Formula, Space group, Case, Method, Remark, Result, experimental value
Ti3Ta2NbGe4, #38, -, AM05, -, density of electronic states g(E) within roughly 0.4 eV on either side of the Fermi level 0.414 states/eV per atom, -
CaY3Ni8, #8, -, SCAN+rVV10, -, density of electronic states g(E) within roughly 0.4 eV on either side of the Fermi level 0.763 states/eV per atom, -
HfZrFe4, F-43m, "Mn substituting for Fe, 1 in 16", DFT (r2SCAN), -, density of electronic states g(E) within roughly 0.4 eV on either side of the Fermi level 0.510 states/eV per atom; spin polarization P close to the Fermi level 2.13 %; total spin moment ms of the cell 28.84 μB; largest on-site spin moment 2.841 μB, -
Pd3Au3Ag, P63/m, -, hybrid DFT (HSE06), -, density of electronic states g(E) within roughly 0.4 eV on either side of the Fermi level 0.297 states/eV per atom, -
Sr4Ag, Pm-3m, -, optB88-vdW, -, density of electronic states g(E) within roughly 0.4 eV on either side of the Fermi level 0.954 states/eV per atom, -
211 MAX phase Ta2AlC, -, "zirconium on the tantalum site (Zr_{Ta}), 2.78% Zr doping", DFT (r2SCAN), -, density of electronic states g(E) within roughly 0.4 eV on either side of the Fermi level 0.288 states/eV per atom, -
NbV2Sn2S10, #164, "antimony on the tin site (Sb_{Sn}), substituted fraction x = 1/6", DFT (r2SCAN), -, density of electronic states g(E) within roughly 0.4 eV on either side of the Fermi level 0.444 states/eV per atom; spin polarization P close to the Fermi level 62.06 %; total spin moment ms of the cell 7.55 μB; largest on-site spin moment 1.309 μB, -
Ta6SbAs8P3, P1, close pair, DFT (r2SCAN), -, density of electronic states g(E) within roughly 0.4 eV on either side of the Fermi level 0.134 states/eV per atom, -
Sc2HfB6, P6/mmm, "neutral C interstitial, 27-atom cell", hybrid DFT (HSE06), -, density of electronic states g(E) within roughly 0.4 eV on either side of the Fermi level 0.174 states/eV per atom, -
MnFeCo2, #119, "nickel on the cobalt site (Ni_{Co}) (site 2 of 2), 25% Ni doping", DFT (r2SCAN), -, density of electronic states g(E) within roughly 0.4 eV on either side of the Fermi level 0.948 states/eV per atom; spin polarization P close to the Fermi level -45.75 %; total spin moment ms of the cell 17.55 μB; largest on-site spin moment 3.245 μB, -
MgV2O4, #141, -, r2SCAN+rVV10, not the ground state, density of electronic states g(E) within roughly 0.4 eV on either side of the Fermi level 0.510 states/eV per atom; spin polarization P close to the Fermi level 99.38 %; largest on-site spin moment 1.641 μB, "ordered moment 0.7 μB (for V, neutron diffraction)"
Fe4Pt2Pd2GaSi2Ge, #107, -, DFT (r2SCAN), -, density of electronic states g(E) within roughly 0.4 eV on either side of the Fermi level 0.535 states/eV per atom; spin polarization P close to the Fermi level -59.26 %; largest on-site spin moment 2.424 μB; ΔH_mix relative to Fe2PtPdSiGe (P4mm) and Fe2PtPdGaSi (P4mm) -0.408 meV/atom, -
CuSbTe, #198, "selenium on the tellurium site (Se_{Te}), substituted fraction x = 1/8", DFT (r2SCAN), -, density of electronic states g(E) within roughly 0.4 eV on either side of the Fermi level 0.493 states/eV per atom, -
SrMg4La5, #123, "neutral magnesium-on-lanthanum antisite defect (Mg_{La}) (13-fold site), calculated in a cell of 40 atoms", hybrid DFT (HSE06), -, density of electronic states g(E) within roughly 0.4 eV on either side of the Fermi level 0.923 states/eV per atom, -
Nb3Se4, #176, "lutetium on the niobium site (Lu_{Nb}), substituted fraction x = 1/12", optB86b-vdW, -, density of electronic states g(E) within roughly 0.4 eV on either side of the Fermi level 0.388 states/eV per atom, -
Y4RuNi3, #123, -, DFT-PBEsol, -, density of electronic states g(E) within roughly 0.4 eV on either side of the Fermi level 0.562 states/eV per atom, -